Computed values

Calculations on Th3Si2 in P4/mbm with r2SCANh yield a formation energy of -0.73 eV/atom. As measured, it has a formation enthalpy of -279.6 kJ/mol (298 K).
Calculations on CeSn3 in Pm-3m with r2SCAN yield a volume of 26.4 Å³/atom. When it is measured, the volume is 26.14 Å³/atom (diffraction).
With HSE06, we obtain for Ruddlesden-Popper Ba2ZrS4 (after r2SCAN+rVV10 structural relaxation) a calculated band gap of 1.35 eV.
With r2SCANh, we obtain for bcc Fe in Im-3m a volume of 12.1 Å³/atom. Experiment gives it a volume of 11.84 Å³/atom (diffraction).
Calculations on vacancy-ordered double perovskite Rb2TeBr6 in Fm-3m with HSEsol yield a calculated band gap of 2.47 eV. As measured, Rb2TeBr6 (Fm-3m) has an optical gap of 2.07 eV (powder, UV-visible absorption edge).
Calculations on red bronze KMo3O9 in C2/m with r2SCAN0 yield a formation energy of -2.06 eV/atom.
With HSE06, we obtain for rock-salt LiBr a lattice constant a of 5.481 Å. As measured, LiBr (Fm-3m) has a = 5.5 Å (rock-salt, powder X-ray diffraction).
Calculations on HgF2 in Fm-3m with PBE0 yield a formation energy of -1.51 eV/atom. As measured, it has a formation enthalpy of -405 kJ/mol (298 K).
Calculations on zinc-blende HgTe with revPBE yield a volume of 38.0 Å³/atom. When it is measured, the volume is 33.85 Å³/atom (diffraction).
Calculations on CeNiC2 in Amm2 with BEEF-vdW yield a spin moment of Ce of 0.78 μB. In experiments on it, the ordered moment is 0.25 μB (orthorhombic CeNiC2 type, for Ce, neutron diffraction).
Calculations on cubic Tl2O3 (at the r2SCAN geometry) with HSE06 yield a calculated band gap of 0.22 eV. In the lab, Tl2O3 (Ia-3) shows a band gap of 1.4 eV (degenerate n-type).
Calculations on cubic perovskite KMnF3 in Pm-3m with HSE06 yield a calculated band gap of 5.11 eV.
Calculations on cubic BaZrO3 in Pm-3m with revPBE+D3 yield an elastic constant C33 of 302 GPa, an elastic constant C44 of 84.7 GPa and an elastic constant C66 of 84.7 GPa.
With G₀W₀@PBE, we obtain for Na2ZnGe2S6 in Cc (at the r2SCAN geometry) a calculated band gap of 3.90 eV. Experimentally, it has a band gap of 3.25 eV.
With HSE06, we obtain for D03 Fe3Ga a formation energy of -0.06 eV/atom.
Calculations on rutile-type RuO2 with HSE06+D3 yield a calculated band gap of 0.54 eV. In the lab, RuO2 (P42/mnm) shows a band gap of 0 eV (a metal, no gap).
With LAK, we obtain for TlBiS2 in R-3m a volume of 29.2 Å³/atom. Measurements on it find a volume of 26.59 Å³/atom (295 K, diffraction).
Calculations on Cs2AgBiBr6 in Fm-3m with HSE06, corrected for spin-orbit coupling yield a formation energy of -1.21 eV/atom.
Calculations on tetragonal Fe2B with PBE yield a spin moment of Fe of 1.88 μB. In the lab, it shows an ordered moment of 1.9 μB (tetragonal CuAl2-type, for Fe).
With r2SCAN+rVV10, we obtain for ZrW2O8 in P2_13 a volume of 17.6 Å³/atom. As measured, it has a volume of 17.44 Å³/atom (diffraction).
Calculations on monoclinic NdPO4 with r2SCAN+D3 (remark: of the electrons alone, at long wavelengths) yield a refractive index of 1.82 and a birefringence of 0.0683. In the lab, it shows a refractive index of 1.793 (monazite, at 589 nm, least principal value, natural mineral).
With AM05, we obtain for Ba3Er2P4S16 in Pbcn (remark: 4f levels left out) a calculated band gap of 2.37 eV.
Calculations on columbite-type NiNb2O6 with r2SCAN0 yield a volume of 11.0 Å³/atom. Experimentally, NiNb2O6 (Pbcn) has a volume of 11.09 Å³/atom (diffraction).
Calculations on BaFeF4 in Cmc2_1 with B3LYP yield a spin moment of Fe of 3.40 μB. Experimentally, BaFeF4 (Cmc21) has an ordered moment of 4.1 μB (for Fe, 4.2 K).